| formula | space group | case | functional | remark | result | measured |
|---|---|---|---|---|---|---|
| Cr2La2O3Se2 | I4/mmm | on the lattice of La2Cr2O3S2 | r2SCAN meta-GGA | - | magnetic moment 0.9 μB/atom | - |
| Mn2Hg2SeTe3 | P3m1 | - | PBEsol+SOC | not the ground state | density of states within about 0.2 eV of the Fermi level 0.110 states/eV per atom; largest spin moment on one atom 4.294 μB; largest orbital moment on one atom, in size 0.026 μB | - |
| Ruddlesden-Popper SnBa2O4 | - | +1.6% biaxial strain in the (001) plane | PET-OMat-S (machine-learned potential) | - | energy relative to the unstrained cell 4.384 meV/atom; mean in-plane stress, positive in tension 2.502 GPa | - |
| VZr2HfN2 | Amm2 | - | MACE-MPA-0 (machine-learned potential) | - | volume 15 Å³/atom | - |
| CaMnF6 | R-3 | +1% biaxial strain in the (0001) plane | HSE06 hybrid DFT | - | lowest optical phonon at the zone centre (negative if imaginary) 49.41 cm⁻¹ | - |
| In5P4As | I-4m2 | - | r2SCAN+SOC | - | electron effective mass 0.06 m_e | - |
| In4HgSb4S | R3m | - | mBEEF | doubtful: the cell isn't fully relaxed | volume 34 Å³/atom | - |
| Al2GaIn2Sb5 | R3m | at 1 GPa | r2SCAN meta-GGA | - | volume 31 Å³/atom | - |
| AlGa4ScN6 | P3m1 | - | DFT (PBEsol) | without LO-TO splitting | highest zone-center phonon 780 cm-1 | - |
| AlB2-type NbB2 | P6/mmm | - | r2SCAN meta-GGA | - | density of states within about 0.2 eV of the Fermi level 0.341 states/eV per atom; mean Fermi velocity 8.280 10⁵ m/s | - |
| Li2CaThTe4 | P2/m | - | DFT (PBEsol) | - | electron effective mass 0.47 m_e | - |
| AlAgS2 | R-3m | - | PET-OMat-S+D3(BJ) (machine-learned potential) | - | volume 19 Å³/atom | AlAgS2 (P3m1): volume 18.14 Å³/atom (diffraction) |
| Co2SrO3 | Cmmm | - | DFT (PBEsol) | - | density of states within about 0.2 eV of the Fermi level 0.854 states/eV per atom; spin polarisation near the Fermi level -73.82 %; shear modulus (Hill average) 45.62 GPa; Young's modulus (Hill average) 119.9 GPa; Poisson's ratio (Hill average) 0.314; longitudinal speed of sound in a polycrystal 5.509 km/s | - |
| ZnSe | R3m | - | DFT-LDA | - | volume 22 Å³/atom | ZnSe (F-43m): volume 22.55 Å³/atom (diffraction) |
| Sn2SeS | Pm | - | DSH | - | theoretical band gap 0.5 eV | - |
| AlTe | R-3m | - | HSE06+D3(BJ) | - | theoretical smallest direct gap 2.256 eV | - |